Calculated properties

formula	symmetry	system	method	remark	result	lab value
tetragonal AuCu2SbS4	I-42m	uniaxially strained by -1% along [001]	r²SCAN	-	average strain perpendicular to the loading direction 0.402 %	-
triclinic TeSe3O	P1	-	HSE06	doubtful: two programs disagree under PBEsol	longest Te bond length in the first coordination shell 2.663 angstrom	-
Ba2SiS4	Ama2	-	HSE06	-	calculated Eg 4.10 eV	-
trigonal TlSbTeO6	P312	-	r²SCAN	-	total (electronic + ionic) dielectric constant 10.3	-
tetragonal ordered Mg0.5Cd0.5GeAs2	I-4	uniaxially strained by +1% along [100]	r²SCAN	-	volume 25.0 Å³/atom	-
orthorhombic WAl3	Pmm2	-	EAM (force field)	doubtful: it relaxed to a cell whose proportions differ from the given one's by over 8%	volume 17.3 Å³/atom	-
Li2PtGa	F-43m	-	r²SCAN	-	volume 13.6 Å³/atom	volume 13.97 Å³/atom (diffraction)
orthorhombic Rb2ZnSe2	Ibam	-	r2SCAN+D3(BJ)	-	volume 31.5 Å³/atom	-